Simulation summary

Crystal & Space group & Case & Method & Remark & Result & observed \\
\hline
defect chalcopyrite ZnGa2S4 & I-4 & - & rev-vdW-DF2 & - & unit-cell parameter a 5.299 Å; c 10.413 Å & a = 5.274, c = 10.44 Å (thiogallate) \\
BaGd$_2$ZnO$_5$ & Pnma & - & revPBE+D3 & - & unit-cell parameter a 12.462 Å; cell parameter along the b axis 5.766 Å; c 7.148 Å & a = 12.494, b = 5.774, c = 7.157 Å (powder X-ray Rietveld refinement, on the paper's own axes) \\
Rb$_5$Li$_6$B$_{11}$O$_{22}$ & C2 & on the r2SCAN structure & evGW0 & - & computed E$_g$ 8.10 eV & - \\
FeOCl & Pmmn & - & B3LYP & it relaxed far from the starting structure; in its own antiferromagnetic order & total magnetic moment per atom 0.00 Bohr magnetons per atom & - \\
cubic ruthenium diselenide & - & - & MS2 & - & V/N 17.5 Å³/atom & volume 17.42 Å³/atom (diffraction) \\
CrB-type niobium monoboride & - & - & revTPSS & - & longitudinal acoustic velocity (v$_L$) 8.62 km s⁻¹; shear-wave speed 5.32 km s⁻¹; T$_{Debye}$ 777 K & Debye temperature 566 K (0 K) \\
LiEuPSe$_4$ & Ama2 & - & vdW-DF2 & - & ΔE$_f$ -0.91 eV/atom & - \\
Bi$_6$Cu$_3$S$_{10}$I & Pnma & - & PBEsol & - & unit-cell parameter a 17.253 Å; cell parameter along the b axis 3.960 Å; c 27.078 Å & a = 17.476, b = 4.008, c = 27.391 Å (296 K, diffraction, on the paper's own axes) \\